pyrite-type MgSe2 (Pa-3, No. 205) / HSE06 / magnetization M 0.00 μB per atom
ordered Hf0.5Zr0.5C (P4/nmm, No. 129) / r2SCAN / calculated density 9.54 g/cm^3 / E_hull (compound itself excluded from the hull) 4 meV atom⁻¹ / atomisation energy per atom 7.86 eV per atom / DOS at EF 0.13 per eV per atom
AgGa5Se4S4 (P-42m, No. 111) / r2SCAN / cell volume per atom 23.3 Å^3/atom
ordered AuAlTe0.5Se1.5 (C2, No. 5) / r2SCAN+rVV10 / E_form -0.48 eV per atom
Ca3Pt8Hg (R3m, No. 160) / r2SCAN+rVV10 / B0 160 GPa
K2Zn3Se4 (Ibam, No. 72) / HSE06 / theoretical band gap Eg 3.02 eV [measured: K2Zn3Se4 (P2/c): band gap 3.0 eV (powder, diffuse reflectance)]
AgGa3As2Te2 (P-4m2), (001) surface / band alignment in G0W0 (on r2SCAN's bands) / E_vac − E_VBM at the G0W0 level 4.95 eV / EA (G0W0, most stable surface) 4.18 eV
Fe15Pt40In (P1) / r2SCAN / site magnetic moment (max.) 3.46 Bohr magnetons / spontaneous magnetization 0.90 T / magnitude of the spin polarisation P at the Fermi energy 54 % / energy of the lowest non-ferromagnetic order relative to the ferromagnetic state 25 meV per magnetic atom